Computed values

When LuNaS2 (R-3m, no. 166) is calculated with rev-vdW-DF2, the volume is 21.4 Å³/atom. Measurements on it find a volume of 21.69 Å³/atom (300 K, diffraction). We ran HSE06 on BaNa4O3 (Imm2, no. 44) and found that its net magnetic moment is 0.00 μB/atom. When PtTl2Se2 (Cmmm, no. 65) is calculated with r2SCAN+rVV10, the formation energy is -0.42 eV/atom. When NiCo2FeZr2Si4 (P-4m2, no. 115) is calculated with r²SCAN, the net magnetic moment is 0.00 μB/atom. We ran HSE06 on Y2LuO4I (Cmc21, no. 36) and found that its net magnetic moment is 0.00 μB/atom. When Pd2VTi2Mg (P4/mmm, no. 123) is calculated with r²SCAN, the calculated band gap is 0.00 eV. When Fe4Na6O9 (C2, no. 5) is calculated with r²SCAN, the formation energy is -1.64 eV/atom. We ran PBE on CsCl-type BaTe and found that its formation energy is -1.66 eV/atom. When BaTe (Fm-3m) is measured, the formation enthalpy is -64.4 kcal/mol (298 K). We ran r²SCAN on SrV2O6 (C2/m) and found that its volume is 15.4 Å³/atom. Experiment gives SrV2O6 (Pnma) a volume of 12.49 Å³/atom (diffraction). We ran HSEsol on ZnCu2GeSe4 (I-4, no. 82) and found that its calculated least direct gap is 1.17 eV, its density is 5.66 g/cm³ and its energy above competing phases is -13 meV/atom. As measured, it has a band gap of 1.38 eV (powder, diffuse reflectance). As measured, ZnCu2GeSe4 (tetragonal) has a density of 5.54 g/cm³. We ran r²SCAN on NaPS3 (Cc, no. 9) and found that its density is 2.03 g/cm³, its energy above competing phases is 8 meV/atom and its cohesive energy is 3.35 eV/atom. We ran HSE06 on FeTiS2 (P-3m1) and found that its calculated band gap is 0.00 eV. We ran r2SCAN+rVV10 on RaBa2Br6 (Immm) and found that its formation energy is -2.52 eV/atom. When Hg2Rb3F7 (I4/mmm, no. 139) is calculated with r²SCAN, the formation energy is -2.29 eV/atom. We ran r²SCAN on VCrF4 (C2/m, no. 12) and found that its density is 3.92 g/cm³ and its cohesive energy is 4.81 eV/atom. When Ti3Mo2Mn10Al5 (C2/m) is calculated with r²SCAN, the density is 5.91 g/cm³, the energy above competing phases is 17 meV/atom, the cohesive energy is 4.02 eV/atom and the states at Fermi level is 0.78 per eV per atom. We ran r²SCAN on BaGe2 (Cmcm) and found that its density is 5.40 g/cm³, its energy above competing phases is 292 meV/atom, its cohesive energy is 3.60 eV/atom and its states at Fermi level is 0.64 per eV per atom. Measurements on BaGe2 (orthorhombic BaSi2 type, Pnma) find a density of 5.14 g/cm³. We ran r2SCAN+rVV10 on USbP (P4/nmm) and found that its density is 9.28 g/cm³, its energy above competing phases is 72 meV/atom, its cohesive energy is 4.90 eV/atom and its states at Fermi level is 0.30 per eV per atom. When TlCrS2 (R-3m) is calculated with PBE, the volume is 20.9 Å³/atom. Experimentally, TlCrS2 (R3m) has a volume of 19.80 Å³/atom (diffraction). We ran PBE on Re2Ba5N8 (P-4, no. 81) and found that its net magnetic moment is 0.00 μB/atom. When beta-Ga2O3 (C2/m) is calculated with r²SCAN, the formation energy is -2.09 eV/atom. When it is measured, the formation enthalpy is -1089 kJ/mol (298.15 K). We ran r²SCAN on Cs2Li2Zn3Se5 (Cm) and found that its calculated least direct gap is 2.31 eV. We ran r2SCAN+U on Mn7O12 (Im-3, no. 204) and found that its net magnetic moment is 1.32 μB/atom. When Pt2PaY (Pmma, no. 51) is calculated with r²SCAN, the density is 13.29 g/cm³, the cohesive energy is 6.64 eV/atom and the states at Fermi level is 0.805 per eV per atom.